Computed values

monoclinic germanium arsenide
functional: r2SCAN, of the electrons alone, at long wavelengths
birefringence: 0.227
refractive index: 3.620

orthorhombic WRe2B (space group Cmcm)
functional: PBEsol with the coupling to phonons
Sommerfeld coefficient γ: 5.54 mJ/(mol K²)

rhombohedral cesium hexafluorobismuthate (space group R-3)
functional: G0W0@r2SCAN (with r2SCAN's spin-orbit coupling added)
calculated least direct gap by G0W0 with spin-orbit coupling: 7.54 eV
calculated excess of the least direct gap over the band gap by G0W0 with spin-orbit coupling: 0.14 eV

triclinic Hf3GeO8 (space group P1)
functional: r²SCAN
static permittivity: 16.5

CuGaO2 (space group R-3m), temperature: 300
functional: Boltzmann equation in PET-MAD, on a structure that the potential relaxed and DFT didn't
mean lattice thermal conductivity at 300 K by the Boltzmann equation in a learned potential: 26.21 W/(m K)
lattice thermal conductivity in its best direction at 300 K by the Boltzmann equation in a learned potential: 42.37 W/(m K)
lattice thermal conductivity in its worst direction at 300 K by the Boltzmann equation in a learned potential: 18.12 W/(m K)
ratio of the best direction's lattice thermal conductivity to the worst's at 300 K by the Boltzmann equation in a learned potential: 2.34
mean lattice thermal conductivity with one isotope of each element at 300 K by the Boltzmann equation in a learned potential: 26.73 W/(m K)
mean width of the phonons, as a share of their frequency, at 300 K by the Boltzmann equation in a learned potential: 2.1 %

trigonal Li2Pb2Te3 (space group P-3m1)
functional: r²SCAN
static permittivity: 53.1

rhombohedral LiCu (space group R-3m)
functional: PBEsol
phonon-limited resistivity at 300 K along the best direction: 5.21 μΩ cm
ratio of the highest to the lowest resistivity by direction: 2.14
resistivity at 300 K of a square wire 8 nm wide: 10.6 μΩ cm

orthorhombic TlCuZrS3 (space group Cmcm)
functional: r²SCAN
static permittivity: 41.9

tetragonal CsGaTe2 (space group I4/mcm)
functional: HSE06
calculated band gap: 1.70 eV

triclinic C6H4O4N4 (space group P-1)
functional: DD-RSH-CAM
calculated band gap: 3.96 eV

rhombohedral double perovskite Ba2BiTaO6, barium on the bismuth site (Ba_Bi)
functional: the study of a defect (r2SCAN, against HSE06's band edges, with one trapped carrier's self-interaction removed)
defect's formation energy in mid-gap, under the growth that favours it: 0.05 eV

inverse perovskite Lu3InN
functional: r²SCAN
density: 10.75 g/cm³
energy above competing phases: -67 meV/atom
cohesive energy: 5.18 eV/atom
states at Fermi level: 0.37 per eV per atom

monoclinic TlPb2YTe4 (space group P2/m)
functional: r2SCAN+rVV10
volume: 33.7 Å³ per atom

monoclinic Si3P2 (space group C2/m)
functional: r²SCAN
energy of formation: -0.11 eV per atom

TlPb2Nb3O10 (space group C2/m)
functional: r²SCAN
energy of formation: -2.37 eV per atom

cubic Li2AuSb (space group F-43m)
functional: r²SCAN
volume: 17.6 Å³ per atom
experimental value: volume 16.71 Å³/atom (diffraction)

trigonal Sc5Zr3In4N4 (space group P3m1)
functional: r²SCAN
root-mean-square Fermi velocity: 5.14 10⁵ m/s
ratio of the middle to the lowest plasma frequency: 9.0

monoclinic V2OBr4 (space group C2/m)
functional: HSE06
calculated band gap: 0.00 eV

hexagonal FeNiAs (space group P-62m)
functional: r²SCAN
spin polarisation of the current, negative for the minority spin: 37 %
lowest plasma frequency of any direction: 2.14 eV
highest plasma frequency of any direction: 2.29 eV
resistivity times mean free path: 28.5 10⁻¹⁶ Ω m²
resistivity times mean free path, along the best axis: 24.7 10⁻¹⁶ Ω m²
resistivity times mean free path, along the worst axis: 30.9 10⁻¹⁶ Ω m²

BaPtAs (space group P-6m2)
functional: linear response in PBEsol, with spin-orbit coupling
electron-phonon coupling λ, with spin-orbit coupling: 0.96

trigonal ZrBe2P2 (space group P-3m1)
functional: r²SCAN
density: 4.04 g/cm³
energy above competing phases: 102 meV/atom
cohesive energy: 4.70 eV/atom
states at Fermi level: 0.26 per eV per atom

rhombohedral CaZrN2 (space group R-3m)
functional: r²SCAN
mean electron mass: 0.32 electron masses

orthorhombic BaNiO2 (space group Cmcm)
functional: r²SCAN
calculated band gap: 0.85 eV

orthorhombic HgZn2S3 (space group Cmc2_1)
functional: r2SCAN with spin-orbit coupling
spin splitting at the valence edge in r2SCAN: 1 meV
Rashba coefficient of the valence edge in r2SCAN: 0.07 eV Å
share of the valence edge's spins on one axis in r2SCAN: 54 %
overall share of the valence edge's spins on one axis in r2SCAN: 53 %
spin splitting at the conduction edge in r2SCAN: 0.000 meV

rhombohedral AgScS2 (space group R-3m)
functional: r2SCAN+rVV10
remark: without LO-TO splitting
top optical phonon: 306 cm⁻¹

Pd2ICl3 (space group P1), temperature: 300, bands: hse06, doping: 19
functional: Boltzmann transport with scattering in proportion to the density of states (r2SCAN's bands fitted to HSE06's, with spin-orbit coupling)
Seebeck coefficient with 10¹⁹ electrons per cm³ at 300 K, with scattering in proportion to the density of states: -188 μV/K
Seebeck coefficient with 10¹⁹ holes per cm³ at 300 K, with scattering in proportion to the density of states: 309 μV/K

cubic Cs2TlGaF6 (space group Fm-3m)
functional: r²SCAN
volume: 19.2 Å³ per atom

orthorhombic thallous iodide
functional: r²SCAN
static permittivity: 22.3
experimental value: static permittivity 20.4

orthorhombic niobium dioxide bromide (space group Ama2)
functional: HSE06
calculated band gap: 2.80 eV

indium(III) antimonide
functional: r2SCAN+rVV10
density: 5.67 g/cm³
energy above competing phases: -183 meV/atom
cohesive energy: 2.92 eV/atom
experimental value: density 5.789 g/cm³ (cubic, single crystal, 298 K), cohesive energy 2.8 eV per atom (zincblende)

orthorhombic Cs2HgTe2 (space group Ibam)
functional: r2SCAN+rVV10
volume: 45.1 Å³ per atom

alpha-lanthanum(III) sulfide
functional: r2SCAN+rVV10
lattice thermal conductivity in r2SCAN with dispersion forces at 300 K in the worst direction: 2.01 W/(m K)
share of the lattice thermal conductivity that is tunnelling between modes at 300 K by the Boltzmann equation in r2SCAN: 7 %
mean width of the phonons, as a share of their frequency, in r2SCAN with dispersion forces at 300 K: 1.8 %
ratio of the lattice thermal conductivity in r2SCAN with dispersion forces at 300 K in the best direction to that in the worst: 1.9
free path beyond which half of the heat is carried at 300 K by the Boltzmann equation in r2SCAN: 21.2 nm
mean lattice thermal conductivity with one isotope of each element at 300 K by the Boltzmann equation in r2SCAN: 2.82 W/(m K)